First-principles data

With revTPSS, we obtain for ordered Ge0.75Si0.25 (P63mc) (-2.4% biaxial strain in the (0001) plane) (remark: doubtful: the gap is so narrow that the bands may be crossed or inverted) a calculated minimum direct band gap of 0.507 eV.

Calculations on Mo4GaSe8 (F-43m) (+1.6% biaxial strain in the (001) plane, other dimensions held) with DFT (PBEsol) yield a mean nearest-neighbour (NN) spacing of 2.454 Å, a distance from selenium to the closest atom in its first coordination shell of 2.446 Å and a maximum first-shell Se–neighbour separation r_max of 2.743 Å.

With revPBE, we obtain for zinc-blende Si0.5Ge0.5 (F-43m) (+1.12% shear strain between [110] and [001]) a strain energy per atom of 0.584 meV/atom and a τ of 0.748 GPa.

With DFT (PBE), we obtain for YF3 (Pnma) (+3% biaxial strain in the (001) plane) an atomic volume of 13 A^3/atom. Experiment gives unstrained YF3 (Pnma) a volume of 11.96 Å³/atom (diffraction).

Calculations on ZnP2O6 (Cc) (+2% biaxial strain in the (001) plane, other dimensions held) with DFT (PBEsol) yield a calculated band gap E_g of 4.7 eV.

With SCAN, we obtain for Sr2ZrTiO6 (P4/mmm) (remark: doubtful: it includes the strain energy of another functional's geometry) an E_form of -3.6 eV per atom.

Calculations on TiSi (Cmmm) (+1.5% biaxial strain in the (001) plane) with DFT (PBE) yield an atomic volume of 15 A^3/atom.

With PBE+D3(BJ), we obtain for MoSSe (P-3m1) an atomic volume of 18 A^3/atom.